[DFT-HSE06] Au5Ag2 (C2/c): calculated VBM–CBM gap = 0.00 eV
[DFT-r2SCAN] β-bismuth orthotantalate, substitutional niobium impurity at the bismuth site (site 1 of 2), site fraction 1/4: M_tot per cell = 2 μ_B
[DFT-r2SCAN] SnHgAg2Se4 (Pmn21), substitutional cadmium impurity at the mercury site, site fraction 1/4: lattice parameter a = 8.455 Å, unit-cell edge length b = 7.505 Å, cell length c = 7.097 Å, ⟨d_NN⟩ (dopant site, 4-fold coordination) = 2.675 Å, change in cell volume per atom = -0.148 %
[DFT-HSE06] Cs2PbZn2S4 (C2/m), (010) surface, 8.1 Å film: calculated VBM–CBM gap = 2.63 eV
[DFT-r2SCAN] strontium lutetium oxide (Cmcm), substitutional indium impurity at the strontium site, site fraction 1/4: M_tot per cell = 1 μ_B, highest spin moment of any atom = 0.190 μ_B
[vdW-DF-C09] Ga3PtMg3Ge2 (P-62m): density of states N(E) averaged over approximately E_F ± 0.4 eV = 0.213 states/eV per atom
[r2SCAN+SOC] Zr3Se4Te2, sheet: CBM depth below vacuum = 5.00 eV
[DFT-r2SCAN] gallium monophosphide (P42/mnm): lattice parameter a = 6.652 Å, cell length c = 3.856 Å
[DFT-r2SCAN] CdHgS2 (I-42d), In substituting for Cd, 1 in 8: lattice parameter a = 5.923 Å, cell length c = 11.85 Å, ⟨d_NN⟩ (dopant site, 4-fold coordination) = 2.510 Å, change in cell volume per atom = 1.066 %
[DFT-HSE06] SnInSc4C2 (P-6m2), substitutional lanthanum impurity at the scandium site (site 1 of 2), site fraction 1/16: density of states N(E) averaged over approximately E_F ± 0.4 eV = 0.245 states/eV per atom
[DFT-HSE06] strontium orthogermanate (I4/mmm) (remark: doubtful): direction-averaged hole mass m_h (harmonic mean) = 1.345 m₀
[HSE12] lead diselenide (Pa-3), (110) facet, 5.1-Å-thick slab: calculated VBM–CBM gap = 2.04 eV
[DFT-PBEsol] SnPt3La2Si4 (P-4m2): density of states N(E) averaged over approximately E_F ± 0.4 eV = 0.294 states/eV per atom
[PET-OMat-S+D3(BJ) (machine-learned potential)] TiMg2GeN4 (Pmn21): Θ_D (elastic) = 603.2 K
[DFT-HSE06] Sn2Al3RhSc3, (10-10) film, thickness: approx. 12 Å, indexing: ordered cell, substitution: Lu for outermost Sc: electron work function = 3.53 eV
[DFT (LDA)] calcium ruthenium trioxide (P6322): calculated VBM–CBM gap = 0.00 eV [experiment: CaRuO3 (Pnma): band gap 0 eV (a metal, no gap)]
[DFT-r2SCAN] GaZn2Ru4Ge (P4/mmm), neutral vacancy on the gallium sublattice, 32 atoms/cell: density of states N(E) averaged over approximately E_F ± 0.4 eV = 1.068 states/eV per atom
[r2SCAN+SOC] Cu2Ag7 (P-3m1), substitutional platinum impurity at the silver site (site 2 of 4), site fraction 1/28 (remark: doubtful: it includes the strain energy of another functional's geometry): substitution energy E_sub = -0.40 eV
[SevenNet-0 (machine-learned potential)] Ni3Ru5 (P-6m2), (11-20) facet, 4.0-Å-thick slab: surface energy σ = 2.71 J/m²
[GLLB-SC] Y2C3N6 (C2/m): electron band mass = 0.94 m₀
[MACE-MPA-0+D3(BJ) (machine-learned potential)] AlGaSe3 (C2/m) (remark: without LO-TO splitting): maximum zone-center phonon frequency (no LO-TO splitting) = 348 cm^-1
[PET-OMat-S (machine-learned potential)] Fe4Mn8Y (I4/mmm), neutral vacancy on the manganese sublattice (10-fold site), relative to the pure elements, supercell of 26 atoms: E_form = 1.69 eV
[TM] Sr2OTe (Cmcm), substitutional bromine impurity at the tellurium site, site fraction 1/8 (remark: doubtful: it includes the strain energy of another functional's geometry): substitution energy E_sub = 0.28 eV
[DFT-r2SCAN] ordered LiBr0.5I0.5 (I-42d), (110) facet, 10.7-Å-thick slab: VBM depth below vacuum = 6.92 eV